PET-OMAD-S (machine-learned potential) predicts that a (100)-oriented surface of KInTe₂ in #140 (17.1 Å thick layer) has a surface energy of 0.2 J/m². DFT-HSE06 predicts that an antimony-for-phosphorus substitution (9-fold site) in MgCo₆P₄ in #187 (site fraction 1/12) (remark: doubtful: it includes the strain energy of another functional's geometry) has a substitution energy of 3.2 eV. HSEsol gives a gold-for-aluminum substitution in NiAl₂O₄ in #141 (site fraction 1/8) a net spin moment of the cell of 8 μB and a largest spin moment on one atom of 1.722 μB. DFT-HSE06 predicts that pyroxene-type BiGaO₃ has a calculated widest gap near the Fermi level of 3.125 eV and a calculated gap between filled and empty levels of 3.125 eV. HSE06+D3 gives a 2D sheet of Re₂SSe₃ in #2 (number of layers: 3) an electron affinity of 3.9 eV. r²SCAN+rVV10 gives a lead-for-thallium substitution in Na₂AgTlF₆ in #146 (site fraction 1/4) a substitution energy of -0.8 eV. PET-OMat-S (machine-learned potential) predicts that a zirconium-for-titanium substitution in ScTiNi₄Al₂ in #123 (site fraction 1/4) has a substitution energy of 0.1 eV. optB88-vdW predicts that InZr₅N₄ in #12 (remark: doubtful: it includes the strain energy of another functional's geometry) has a formation energy of -1.2 eV per atom. HSEsol predicts that Y₃Sc₃C₂ in #5 has a volume of 22 Å³ per atom. DFT-r2SCAN gives WNbPt₂ in #12 a density of states within about 0.4 eV of the Fermi level of 0.637 states/eV per atom. r²SCAN+rVV10 gives a (001)-oriented surface of Rb₂Te₅ in #12 (5.1 Å thick layer) an electron affinity of 2.4 eV. DFT (LDA) predicts that a (100)-oriented surface of CdHg₂ZnS₄ in #121 (11.5 Å thick layer) (remark: doubtful: it includes the strain energy of another functional's geometry) has a surface energy of 0.8 J/m². HSE12s predicts that a gallium-for-silicon substitution in WTi₂C₂Si in #194 (site fraction 1/8) has a density of states within about 0.4 eV of the Fermi level of 0.358 states/eV per atom. r²SCAN+rVV10 gives a (110)-oriented surface of WFePt₂ in #123 (5.8 Å thick layer) a density of states within about 0.2 eV of the Fermi level of 0.750 states/eV per atom, a spin polarisation near the Fermi level of -33.25 % and a largest spin moment on one atom of 3.415 μB. HSEsol gives a (0001)-oriented surface of AuAl in #193 (4.8 Å thick layer) (remark: doubtful) a work function of 4.6 eV. SG4 gives a 2D sheet of Mo₂SeTe₃ in #6 (number of layers: 3) a density of states within about 0.2 eV of the Fermi level of 0.299 states/eV per atom. HSE12s gives Rb₂ZnAsH in #11 a calculated band gap of 2.2 eV. DFT-PBEsol gives Mg5HfAu6 in C2/m a density of states within about 0.4 eV of the Fermi level of 0.365 states/eV per atom, a shear modulus (Hill average) of 36.35 GPa, a Young's modulus (Hill average) of 96.98 GPa, a Poisson's ratio (Hill average) of 0.334, a longitudinal speed of sound in a polycrystal of 3.551 km/s and a transverse speed of sound in a polycrystal of 1.774 km/s. DFT (LDA) predicts that a (110)-oriented surface of HfRhPdSn in #216 (6.9 Å thick layer) (remark: doubtful: it includes the strain energy of another functional's geometry) has a surface energy of 1.7 J/m². HSE03 gives the (101) surface of Fe5Pt4Pd in P4/mmm (10.6 Å film) (remark: doubtful: it includes the strain energy of another functional's geometry) a surface energy of 1.9 J/m². DFT-r2SCAN predicts that a neutral sulfur vacancy (5-fold site) in LiSbS₂ in #148 (48 atoms/cell) has a mean outward shift of the defect site's first shell of neighbours of 0.053 Å and a largest shift of a host atom of 0.475 Å. DFT-HSE06 gives a (100)-oriented surface of In₄AlP₅ in #119 (8.2 Å thick layer) a calculated smallest direct gap of 2.188 eV. In experiments on Al0.2In0.8P (P63mc), the band gap is 1.8 eV (nanostructure, 300 K, broad cathodoluminescence peak assigned to the shell). WC gives the (010) surface of Sn5Se5S in C2/m (8.7 Å film) (remark: doubtful: it includes the strain energy of another functional's geometry) a surface energy of 0.3 J/m². DFT (LDA) predicts that a sulfur-for-boron substitution in AlB2-type VB₂ in #191 (site fraction 1/16) (remark: doubtful: it includes the strain energy of another functional's geometry) has a substitution energy of 5.1 eV.